PET-MAD-S 1.6 (machine-learned potential) predicts that ordered Ge₀.₈₇₅Si₀.₁₂₅ [Pmm2, No. 25] (+3% biaxial strain in the (100) plane, other dimensions held) (remark: without LO-TO splitting) has a maximum zone-center phonon frequency (no LO-TO splitting) of 360 cm⁻¹. PBEsol predicts that Hf₂ZrO₆ [Immm, No. 71] has a calculated E_g^dir of 3.523 eV. LDA gives ordered CoNiSi₀.₅Ge₁.₅ [Pm, No. 6] a D(E) averaged from about 0.2 eV below to about 0.2 eV above E_F of 0.369 states/eV per atom. revPBE predicts that NaBiS₂ [R3̄m, No. 166] (at 4.5 GPa) has a calculated bandgap energy of 1.57 eV. Measurements on NaBiS2 (alloy, Fm-3m) find a band gap of 1.4 eV (nanostructure, optical absorption).